Simulation summary

Within MS2, rhombohedral InAlO3 in R3c (remark: doubtful: it includes the strain energy of another functional's geometry) is found to have a formation energy of -2.45 eV/atom. Within SevenNet-0 (machine-learned potential), wurtzite HgSe is found to have a volume of 30.9 Å³/atom. As measured, HgSe (F-43m) has a volume of 28.15 Å³/atom (diffraction). Within MEAM (force field), cubic Co in Fm-3m is found to have a bulk modulus of 195 GPa. Experiment gives it a bulk modulus of 187 GPa (fcc). trigonal BaGeCO in P3m1 was studied in PBE+D3(BJ), where its density equals 5.584 g/cm³, its mean distance to the nearest neighbour equals 2.094 Å, its lattice constant a equals 3.527 Å, its lattice constant c equals 6.567 Å and its mean distance from the Ba site to its 3 nearest neighbours equals 2.406 Å.